First-principles data

Q: What does r2SCAN+rVV10 give for altaite (lead telluride) (remark: without LO-TO splitting)?
A: The highest Γ-point phonon frequency is 35 1/cm.
As measured, it has a highest zone-centre phonon of 18 cm⁻¹ (rock salt, 5 K, optical spectroscopy).

Task: estimate the r2SCAN+rVV10 result for AgZnTe2 in #122 (remark: without LO-TO splitting).
Answer: highest Γ-point phonon frequency 183 1/cm

Q: What does r2SCAN+rVV10 give for GeSi2As3 in #12 (remark: without LO-TO splitting)?
A: The highest Γ-point phonon frequency is 490 1/cm.

Task: estimate the r2SCAN+rVV10 result for MnV2Se4S2 in #160 (remark: without LO-TO splitting).
Answer: highest Γ-point phonon frequency 357 1/cm

Q: What does r2SCAN+U give for CoGaRhO4 in #91 (remark: without LO-TO splitting)?
A: The highest Γ-point phonon frequency is 658 1/cm.

Q: What does r2SCAN+rVV10 give for Ag2BeSnTe4 in I-42m (remark: without LO-TO splitting)?
A: The highest Γ-point phonon frequency is 453 1/cm.

Q: What does r2SCAN+U give for AgFeF4 in #53 (remark: has imaginary modes; without LO-TO splitting)?
A: The highest Γ-point phonon frequency is 591 1/cm.

Q: What does r2SCAN+rVV10 give for CdZnSe2 in #31 (remark: without LO-TO splitting)?
A: The highest Γ-point phonon frequency is 217 1/cm.

Q: What does r2SCAN give for Ba3AlO4F in #62 (remark: without LO-TO splitting)?
A: The highest Γ-point phonon frequency is 768 1/cm.

Q: What does r2SCAN give for potassium nonahydridorhenate (K2ReH9) in #189 (remark: without LO-TO splitting)?
A: The highest Γ-point phonon frequency is 2079 1/cm.
Experimentally, it has a highest zone-centre phonon of 1994 cm⁻¹ (powder, Raman spectroscopy).

Q: What does r2SCAN give for CaZn2F6 in P-31m (remark: without LO-TO splitting)?
A: The highest Γ-point phonon frequency is 458 1/cm.

Q: What does r2SCAN give for SnSbF5 in #9 (remark: without LO-TO splitting)?
A: The highest Γ-point phonon frequency is 611 1/cm.

Q: What does r2SCAN+rVV10 give for TlErTe2 in #166 (remark: without LO-TO splitting)?
A: The highest Γ-point phonon frequency is 143 1/cm.

Q: What does r2SCAN+rVV10 give for Bi2Ge2Te5 in R3m (remark: without LO-TO splitting)?
A: The highest Γ-point phonon frequency is 182 1/cm.

Q: What does r2SCAN+U give for MnAsO4·H2O in C2/c (remark: without LO-TO splitting)?
A: The highest Γ-point phonon frequency is 3271 1/cm.

Q: What does r2SCAN give for Y3SbO3 in #12 (remark: without LO-TO splitting)?
A: The highest Γ-point phonon frequency is 540 1/cm.

Task: estimate the r2SCAN+rVV10 result for CaIn2Te4 in #97 (remark: without LO-TO splitting).
Answer: highest Γ-point phonon frequency 199 1/cm

Task: estimate the r2SCAN+rVV10 result for HgAl2Te4 in #82 (remark: without LO-TO splitting).
Answer: highest Γ-point phonon frequency 332 1/cm

Task: estimate the r2SCAN result for CuCoZrS4 in Imma (remark: has imaginary modes; without LO-TO splitting).
Answer: highest Γ-point phonon frequency 405 1/cm

Task: estimate the r2SCAN result for BaGdO3 in Imma (remark: has imaginary modes; without LO-TO splitting).
Answer: highest Γ-point phonon frequency 568 1/cm

Q: What does r2SCAN+rVV10 give for BaCuAs in #187 (remark: without LO-TO splitting)?
A: The highest Γ-point phonon frequency is 186 1/cm.

Q: What does r2SCAN give for magnesium perchlorate (Mg(ClO4)2) in #14 (remark: without LO-TO splitting)?
A: The highest Γ-point phonon frequency is 1286 1/cm.

Task: estimate the r2SCAN result for BaLaCuO4 in #107 (remark: without LO-TO splitting).
Answer: highest Γ-point phonon frequency 552 1/cm

Q: What does r2SCAN+rVV10 give for Cd7ZnTe8 in #216 (remark: without LO-TO splitting)?
A: The highest Γ-point phonon frequency is 158 1/cm.